Simulation summary

1. tetragonal AgCdGeNaSe4 (#82), uniaxial [100] strain of +1%, laterally clamped: GW (G₀W₀@HSE06) calculated smallest direct gap 2.200 eV
2. HgMg5S3Se3 (P3m1): DFT-LDA calculated smallest direct gap 1.278 eV
3. triclinic disodium diselenide (#2): GW (G₀W₀@HSE06) calculated smallest direct gap 3.248 eV
4. orthorhombic barium indium oxide (#46), uniaxial strain ε = +1.2% along [100]: HSE06 hybrid DFT calculated smallest direct gap 2.141 eV; vs expt.: Ba2In2O5 (Ima2): optical gap 2.94 eV (at an unstated temperature, by diffuse reflectance spectroscopy, on a polycrystal)
5. Sr2SbSnAs (P21/m): GW (G₀W₀@r2SCAN) calculated smallest direct gap 1.244 eV
6. VFe4AlSn2 (R-3m): r2SCAN meta-GGA calculated smallest direct gap 0.338 eV
7. tetragonal MgPRb (#129), constrained to the KMgP lattice: HSE06 hybrid DFT calculated smallest direct gap 2.507 eV
8. trigonal F6HgRbSc (#149), uniaxial strain ε = +1.2% along [11-20]: SOGGA11-X calculated smallest direct gap 7.715 eV
9. monoclinic AsNSr2Zn (#11): DD-RSH-CAM calculated smallest direct gap 1.762 eV
10. SrGeP2O8 (C2/m), +1% uniaxial strain along [010], other dimensions held: mBEEF calculated smallest direct gap 5.277 eV
11. rhombohedral ClHOTh (#166): rVV10 calculated smallest direct gap 3.907 eV
12. tetragonal Ga2GeMgN4 (#121), uniaxial strain ε = -1.5% along [001]: DFT (PBEsol) calculated smallest direct gap 2.089 eV
13. GaAl2As3 (I-4m2), -2.4% biaxial strain in the (110) plane: GLLB-SC calculated smallest direct gap 2.125 eV
14. HgTlBiSnBr4 (Cm): HSEsol calculated smallest direct gap 1.345 eV
15. Ag4S3O3 (P1), -1% biaxial strain in the (100) plane: GW (G₀W₀@HSE06) (remark: doubtful) calculated smallest direct gap 1.055 eV
16. rhombohedral ordered Mg0.5Cd0.25Zn0.25O (#160), uniaxial [0001] strain of +3%, laterally clamped: HSE06 hybrid DFT calculated smallest direct gap 2.818 eV